First-principles data

Q: What does PBEsol give for HfN4Si2 (R3m) ((11-20) in-plane biaxial strain of -1%)?
A: The electron band mass is 0.51 m0.

Q: What does PBEsol give for PdCoOS (R3m) (remark: doubtful)?
A: The DOS near EF (about ±0.2 eV) is 0.402 states/eV per atom.

Q: What does PBE+D3 give for zinc-blende AlN ((110) in-plane biaxial strain of +1.6%)?
A: The computed minimum vertical band gap is 3.828 eV.
Experiment gives AlN (F-43m) a smallest direct gap of 5.93 eV (film, spectroscopic ellipsometry).

Q: What does PBE+D3(BJ) give for NbSeTe (P63mc)?
A: The formation enthalpy is -0.63 eV atom⁻¹.

Q: What does r2SCAN give for MnO3Zn (R32) (+3% biaxial strain parallel to (0001), zero out-of-plane strain)?
A: The magnetization M is 0.00 μB per atom.

Q: What does PBEsol give for HfSi4Ti3 (P21/m) (P21/m site ordering, fraction of unlike pairs = 40%) (remark: doubtful: it includes the strain energy of another functional's geometry)?
A: The formation enthalpy is -0.84 eV atom⁻¹.

Q: What does r2SCAN give for AsSe3Tl3 (R3m)?
A: The direction-averaged hole mass mh (harmonic mean) is 0.446 m0.

Q: What does PBE give for IrCo2 (C2/m)?
A: The lattice constant a is 11.11 Å, the unit-cell edge length b is 2.628 Å, the lattice constant c is 5.185 Å, the density is 13.95 g/cc, the average distance from each atom to its closest neighbor is 2.538 Å and the β angle of the conventional unit cell is 102.8 degrees.

Task: estimate the r2SCAN0 result for Al2GaNP2 (P3m1).
Answer: computed energy gap 1.09 eV

Task: estimate the r2SCAN+D3(BJ) result for an ultrathin sheet of BiSbSeTe2 (biaxial in-plane strain ε = +1.5%).
Answer: direction-averaged hole mass mh (harmonic mean) 0.550 m0, strain energy Es 3.492 meV/atom and average in-plane stress (tensile positive) 1.224 N/m

Task: estimate the LDA result for CaHgOS (P63mc).
Answer: second-order elastic constant C13 55.68 GPa, second-order elastic constant C33 111.7 GPa, second-order elastic constant C44 12.52 GPa, Voigt-Reuss-Hill Poisson ratio ν_VRH 0.382, polycrystalline longitudinal sound velocity 4.000 km s⁻¹ and polycrystalline transverse sound velocity 1.746 km s⁻¹

Task: estimate the rigid-ion Morse (force field) result for Mg2O8Ti3 (P63mc) (+0.75% axial strain in the [0001] direction).
Answer: strain energy Es 0.272 meV/atom and uniaxial stress (+ tensile, − compressive) 1.025 GPa